DFT results

Ca2AuO2I (space group R-3m) was studied in DFT-PBEsol, where its calculated smallest direct gap equals 2.657 eV.

Ca2P2O7 (space group C2/m) was studied in hybrid DFT (HSE06), where its calculated smallest direct gap equals 7.432 eV and its hole mass (harmonic mean over directions) equals 2.497 m_e.

Cs4BeAs2 (space group R-3m) was studied in DD-RSH-CAM, where its calculated smallest direct gap equals 2.385 eV.

Pb4CdSe2Te3 (space group R3m) was studied in DFT (r2SCAN), where its calculated smallest direct gap equals 1.005 eV.

TiZr2S2Se4 (space group C2/m) (+1.5% equibiaxial strain in (010)) was studied in r²SCAN+D3(BJ), where its calculated smallest direct gap equals 0.410 eV.

Within HISS, Pb5SnTe6 (space group C2/m) ((100) in-plane biaxial strain of +2.25%, no out-of-plane cell relaxation) is found to have a calculated smallest direct gap of 1.047 eV, an energy relative to the unstrained cell of 10.19 meV/atom and a mean in-plane stress, positive in tension of 2.046 GPa.

Within hybrid DFT (HSE06), alpha-CdSO4 (space group Pmn21) is found to have a calculated smallest direct gap of 5.449 eV.

In the lab, Bi0.5Na0.5TiO3 (rhombohedral perovskite, R3c) shows a band gap of 3.3 eV. Within DD-PBE0, NaBiTi2O6 (space group C2/m) is found to have a calculated smallest direct gap of 4.731 eV.

Cu2MgSiSe2Te2 (space group C2) was studied in GW (G0W0 from r²SCAN), where its calculated smallest direct gap equals 1.547 eV.

Li2ThGeSe4 (space group P2/m) was studied in TPSSh, where its calculated smallest direct gap equals 1.894 eV.

Within HSE03, TaRuSb (space group F-43m) is found to have a calculated smallest direct gap of 2.432 eV.

TlYTe2 (space group R3m) was studied in BLYP, where its calculated smallest direct gap equals 1.755 eV.

CaCdAsH (space group P6_3mc) (uniaxial strain ∥ [11-20]: +0.5%) was studied in r²SCAN+D3(BJ), where its calculated smallest direct gap equals 1.670 eV.

K2TlBiI4Br2 (space group P1) was studied in hybrid DFT (HSE06), where its calculated smallest direct gap equals 2.705 eV.

In the lab, Mg2Si (Fm-3m) shows a smallest direct gap of 2.17 eV. antifluorite Mg2Si was studied in r²SCANh, where its calculated smallest direct gap equals 2.941 eV.

Mg3BN3 (space group P4/mmm) (uniaxial strain ∥ [001]: +2%) was studied in hybrid DFT (HSE06), where its calculated smallest direct gap equals 1.693 eV.

CsRbK2OI2 (space group I4mm) was studied in DD-RSH-CAM, where its calculated smallest direct gap equals 4.326 eV.

Within DFT (r2SCAN), Pb4Sn2SeTe5 (space group P3m1) is found to have a calculated smallest direct gap of 0.660 eV.

In experiments on unstrained Ta2O5 (Amm2), the band gap is 4.0 eV (powder, diffuse reflectance). Ta2O5 (space group Cmmm) (under +2.4% shear between [100] and [010]) was studied in HISS+SOC, where its calculated smallest direct gap equals 5.026 eV.

Be2Zn2STe3 (space group Pm) was studied in M06-SX, where its calculated smallest direct gap equals 2.106 eV.

In experiments on unstrained MgTiO3 (geikielite, R-3), the band gap is 3.7 eV. geikielite (MgTiO3) (uniaxially strained by -4.5% along [0001], zero transverse strain) was studied in DFT-PBEsol, where its calculated smallest direct gap equals 3.675 eV.

Within DFT-PBEsol, Hg2Zn4S3Se3 (space group P3m1) (uniaxial strain ∥ [0001]: -2%) is found to have a calculated smallest direct gap of 0.531 eV.

SiS (space group Cmc2_1) was studied in r²SCAN+rVV10, where its calculated smallest direct gap equals 0.344 eV.

Within hybrid DFT (HSE06), BiPO4 (space group Cmcm) (external pressure of 2 GPa) is found to have a calculated smallest direct gap of 5.495 eV.

Within EV93, CdHg2S2Se (space group Cmc2_1) is found to have a calculated smallest direct gap of 0.480 eV.

Within DD-r²SCANH, ZrRuBr6 (space group P31m) (cell parameters taken from ZrRuI6) is found to have a calculated smallest direct gap of 4.011 eV.

SrPbTeO6 (space group P312) (under +1.5% shear between [0001] and [11-20]) was studied in r²SCAN0, where its calculated smallest direct gap equals 4.473 eV.

Measurements on Al0.5In0.5N (alloy, wurtzite, P63mc) find an optical gap of 2.56 eV (film, sputtered on sapphire, degenerate n-type 10^20-10^21 cm-3, Burstein-Moss shifted). InAlN2 (space group R-3m) was studied in DSH, where its calculated smallest direct gap equals 3.614 eV.

Within PBEsol+SOC, NH4Br (space group Imm2) is found to have a calculated smallest direct gap of 4.050 eV.

Sc2CF2 (space group R-3m) (+1.5% equibiaxial strain in (0001)) was studied in HSE06+D3, where its calculated smallest direct gap equals 2.508 eV, its energy relative to the unstrained cell equals 5.373 meV/atom and its mean in-plane stress, positive in tension equals 4.539 GPa.

When unstrained LiF (Fm-3m) is measured, the band gap is 13.6 eV (direct, at zone centre). Within DFT (LDA), LiF (space group Fm-3m) ((110) in-plane biaxial strain of +1.6%, no out-of-plane cell relaxation) is found to have a calculated smallest direct gap of 8.952 eV.

ZrSiC2 (space group R3m) was studied in PBEsol0, where its calculated smallest direct gap equals 2.168 eV.